Simulation summary

Crystal & Space group & Case & Functional & Remark & Electron affinity χ [eV] & experiment \\
\hline
Cl$_{6}$GeZn & - & neutral zinc vacancy in a sheet, 32-atom cell & HSE03 & - & 7.99 & - \\
(100) MgTe$_{3}$ surface & P-42$_{1}$m, no. 113 & 7.8 Å film & r2SCAN meta-GGA & doubtful: the cells may differ in a second way, such as a distortion that only some of them made, so their differences needn't come from the stated change & 5.05 & - \\
(110) zircon-type O$_{4}$SiZr surface & - & 4.7 Å film & RPBE & - & 3.75 & - \\
(010) GeO$_{4}$Si surface & Cmmm, no. 65 & 9.3 Å film & LAK & - & 5.41 & - \\
S$_{5}$Ta$_{2}$ & C2/m, no. 12 & 2D sheet, 1 layer & DFT-LDA & - & 5.89 & - \\
(001) Pb$_{3}$SSe$_{2}$ surface & Immm, no. 71 & 19.6 Å film & DFT (PBE) & - & 4.18 & - \\
(10-10) C$_{2}$SiTi surface & P6$_{3}$mc, no. 186 & 11.2 Å film & DFT-LDA & - & 4.58 & - \\
AlBN$_{2}$ & - & film with its surfaces parallel to the (11-20) planes, about 8 Å thick ({110} on the underlying cubic axes), with Sc for the outermost Al & DFT (PBEsol) & - & 1.29 & - \\
Al$_{2}$SeTe & - & arsenic dopant on a tellurium site (site 3 of 3) in a sheet, 16.7% As & DFT (PBE) & - & 5.09 & - \\
(10-10) CdS surface & P6$_{3}$/mmc, no. 194 & 6.6 Å film & HSE06@PBE & - & 4.65 & CdS (P63mc): electron affinity 4.5 eV (n-type) \\
InGaSb2 & P3m1 & (11-20) surface, 4.5 Å film & PBEsol+D3 & - & 3.67 & - \\
HfS$_{4}$Zr & C2/m, no. 12 & 2D sheet, 1 layer & HSE06@PBE & - & 4.87 & - \\
2H-GaS & - & 2D sheet, 4 layers & PBE0@PBE & - & 3.42 & - \\
alpha-GeS & - & 2D sheet, 3 layers & DFT-LDA & - & 3.72 & GeS (Pnma): electron affinity 4.11 eV (photoemission ionisation energy minus band gap) \\
Al4TeSeS2 & - & sheet & BLYP+D3(BJ) & doubtful & 3.51 & - \\
PbI2 & Cmce & sheet, 2 layers & DFT-LDA & - & 4.21 & - \\
Br$_{12}$LiNaNb$_{2}$ & Pc, no. 7 & 2D sheet, 1 layer & HSE06@PBE & - & 4.58 & - \\
rock-salt MgSe & Fm-3m & (001) surface, 13.6 Å film & PW91 & - & 3.36 & - \\
(100) KRbS$_{3}$ surface & Cmc2$_{1}$, no. 36 & 14.7 Å film & r2SCAN meta-GGA & - & 3.11 & - \\
(10-10) AlN surface & - & 10.8 Å film & DFT (PBE) & - & 3.04 & AlN (P63mc): electron affinity 1.9 eV \\
(001) CaCl2-type Br$_{2}$Ca surface & Pnnm, no. 58 & 8.6 Å film & DFT (PBEsol) & - & 2.32 & - \\
BN & P-6m2, no. 187 & 2D sheet, 4 layers & rev-vdW-DF2 & doubtful & 1.72 & BN (cubic, F-43m): electron affinity -0.3 eV \\
(10-10) Al$_{3}$InN$_{6}$Sc$_{2}$ surface & P31m, no. 157 & 9.8 Å film & DFT (PBE) & - & 2.23 & - \\
(001) GeSi surface & Pmma, no. 51 & 5.5 Å film, hydrogen-capped & DFT (PBEsol) & - & 3.41 & - \\